First-principles data

With GGA-PBEsol, we obtain for wurtzite CdS [P63mc] (+3% uniaxial strain along [11-20]) a lattice constant a of 4.104 Å, a lattice parameter c of 6.651 Å, a crystal density of 4.841 g/cm3, a mean NN distance of 2.520 Å, a shortest Cd nearest-neighbour distance of 2.520 Å and a maximum distance from Cd to its first-shell neighbors of 2.529 Å. As measured, unstrained CdS (P63mc) has a = 4.136, c = 6.714 Å. As measured, unstrained CdS (greenockite, hexagonal, P63mc) has a density of 4.82 g/cm³.

Calculations on 2H-InCuO₂ [P6₃/mmc, #194] with GW (G0W0 from PBEsol) yield a computed direct gap E_g,dir of 2.048 eV.

With r2SCAN meta-GGA, we obtain for VNbTa₂O₁₀ [Pm, #6] (uniaxial strain ε = +3% along [100]) (remark: doubtful) an elastic strain energy of 6.616 meV per atom.

With r2SCAN meta-GGA, we obtain for LiCo2VO6 [C2/m] a largest local spin magnetic moment μ_spin of 0.000 μB.

With DFT-LDA, we obtain for Zn7SeSTe5 [Cm] a CBM effective mass of 0.10 m₀.

With AM05, we obtain for PdNiPt₂Ge₂Si₂ [Pm, #6] (under +4.5% shear between [100] and [001]) a computed bandgap of 0.00 eV.

With PET-MAD-S 1.6 (machine-learned potential), we obtain for Ga3AlN3Sb [Pmm2] (remark: doubtful: it relaxed to a cell whose proportions differ from the given one's by over 8%; without LO-TO splitting) a top zone-centre optical mode of 744 cm-1.

Calculations on Co₃Te₄ [Fd3̄m, #227] with PW91 (remark: doubtful) yield a magnetization M of 0.04 μ_B/atom.

Calculations on NbTa [Cmmm] with GGA-PBEsol yield a lowest optical-branch frequency at the BZ center (negative for an imaginary mode) of 119.8 cm-1.

With optB86b-vdW, we obtain for zinc-blende CuCl (remark: doubtful: it includes the strain energy of another functional's geometry) an energy relative to the I41/amd phase of 5.59 meV per atom.

Calculations on CdGeP₂ [R3m, #160] with r2SCAN+rVV10 yield a computed bandgap of 0.00 eV. In the lab, CdGeP2 (chalcopyrite, I-42d) shows a band gap of 1.72 eV.

Calculations on Al₈C₃Si₃ [Cm, #8] ((001) plane strained biaxially by -1%) with GGA-PBE yield a cell volume per atom of 15.7 Å³/atom.

Calculations on SnMg₈SiGe₂ [I4/mmm, #139] with DFT-LDA (remark: without LO-TO splitting) yield a top zone-centre optical mode of 325 cm-1.

With GGA-PBE, we obtain for Al₃Co₂Mn₃ [P6̄m2, #187] a cell volume per atom of 13.6 Å³/atom.

With GGA-PBEsol, we obtain for SnHfTe₄ [I4̄, #82] ((001) plane strained biaxially by -1.2%) (remark: doubtful: the gap is so narrow that the bands may be inverted) a hole effective mass (harmonic mean over directions) of 0.462 m₀.

Calculations on CrTi2VC4 [C2/m] with MACE-MPA-0 (machine-learned potential) (remark: without LO-TO splitting) yield a top zone-centre optical mode of 690 cm-1.